formula  symmetry  case  observed  method  V/N [Å^3/atom]
Cs2AgBSe4  Pc  -  -  r²SCAN+rVV10  33.4
Mn3SiN4  I-42m  -  -  r²SCAN  10.8
In<sub>2</sub>ZrI<sub>6</sub>  P2<sub>1</sub>/c  -  -  r²SCAN+rVV10  39.0
MoS<sub>2</sub>  F-43m  -  MoS2 (R3m): volume = 17.73 Å³/atom (diffraction)  GGA-PBE  18.5
ZrCoNiAl  F-43m  -  -  r²SCAN  14.2
InAlP<sub>2</sub>  I-42d  -  -  r²SCANh  22.8
LuHfNbO6  Cm  -  -  r²SCAN  11.6
HgTi<sub>4</sub>WF<sub>4</sub>  Cm  -  -  r²SCAN+rVV10  14.5
LiNiTaO4  Imma  -  -  r²SCAN+U  11.1
Fe<sub>9</sub>Rh<sub>3</sub>Ir<sub>4</sub>  Pm-3m  -  -  r²SCAN  13.3
RaOs<sub>2</sub>O<sub>6</sub>  P-1  -  -  HSE  12.9
Cs<sub>2</sub>LiCo<sub>3</sub>F<sub>12</sub>  R-3m  -  -  r²SCAN  14.9
Ca2YNbO6  R3  -  -  r²SCANh  13.6
CsPbO(CO3)  Cm  -  -  r²SCAN  18.8
Y<sub>2</sub>Fe<sub>3</sub>Ir  P6<sub>3</sub>/mmc  -  -  GGA-PBE  16.5
SrGaSiH  P3m1  -  volume = 19.00 Å³/atom (diffraction)  GGA-PBE  19.0
CsBiO<sub>2</sub>  C2/c  -  -  r²SCAN  24.6
Th<sub>2</sub>Pd<sub>2</sub>Sn  P4/mbm  -  -  r²SCAN  24.0
Cr2O3F  Amm2  -  -  r²SCAN+U  10.0
B2 CaO  -  -  CaO (Fm-3m): volume = 13.92 Å³/atom (300 K, diffraction)  r²SCAN  12.2
Zr<sub>5</sub>Ga<sub>3</sub>  P6<sub>3</sub>/mcm  -  -  r²SCAN  20.4
LiCdAlP<sub>2</sub>  P-4m2  -  -  r²SCAN+rVV10  19.0
RaMgI4  I41/a  -  -  HSEsol  42.8
Ti<sub>3</sub>Re<sub>3</sub>GeSi<sub>2</sub>  P-62m  -  -  r²SCAN  14.6
KAu<sub>2</sub>Bi  P6<sub>3</sub>/mmc  non-spin-polarized  -  r²SCAN  30.8
FeVO<sub>4</sub>-IV  -  -  FeVO4 (Cmcm): volume = 11.86 Å³/atom (diffraction)  GGA-PBE  10.1
CaLaW4Si4C2  No. 65  no spin  -  r²SCAN  16.1
LaFe<sub>2</sub>Ni<sub>3</sub>  Cmmm  -  -  r²SCAN  14.9
K<sub>3</sub>NaW<sub>2</sub>Tc<sub>2</sub>O<sub>12</sub>  R-3m  -  -  r²SCAN+rVV10  11.9
LaBiMn2O6  Cc  -  -  r²SCAN+U  12.1
CuS  R-3m  -  CuS (P63/mmc): volume = 17.04 Å³/atom (diffraction)  r²SCAN  17.3
Na<sub>3</sub>Co<sub>2</sub>S<sub>4</sub>  Cm  -  -  r²SCAN  21.7